Simulation summary

formula, space group, system, functional, remark, result, expt.
MgZnO₂, Cmmm, "+1% biaxial strain parallel to (001), zero out-of-plane strain", revPBE0, -, computed smallest direct gap 4.507 eV, "MgZnO2 (alloy, P63mc): band gap = 4.5 eV (film)"
V₄GaGe, P4/mmm, "+2% biaxial strain parallel to (001), zero out-of-plane strain", hybrid DFT (HSE06), without LO-TO splitting, highest zone-center phonon 345 cm-1, -
MgZnSeS, P1, -, DFT (r2SCAN), without LO-TO splitting, highest zone-center phonon 353 cm-1, -
Cs₅CuO₂Te, P4/mmm, -, r²SCAN+D3(BJ)-ATM, -, formation energy -1.2 eV/atom, -
Hg₃Zn₂S₅, Imm2, -, DFT (r2SCAN), -, hole mass (harmonic mean over directions) 0.225 m_e, -
SrHfO₃, R3̄c, -, DD-RSH-CAM, -, computed band gap 6.9 eV, "SrHfO3 (cubic perovskite, Pm-3m): band gap = 6.1 eV"
CaYPdAg, F-43m, -, MACE-MPA-0 (machine-learned potential), -, bulk modulus 56 GPa, -
CaMgTe₂, P4/mmm, -, DFT (r2SCAN), -, shear modulus (Hill average) 28.44 GPa; Young's modulus (Hill average) 70.16 GPa; highest zone-centre vibration of the computed cell 205.7 cm⁻¹; energy of mixing from CaTe and MgTe in the Fm-3m structure 55.04 meV/atom; Poisson's ratio (Hill average) 0.233; longitudinal speed of sound in a polycrystal 4.279 km/s, -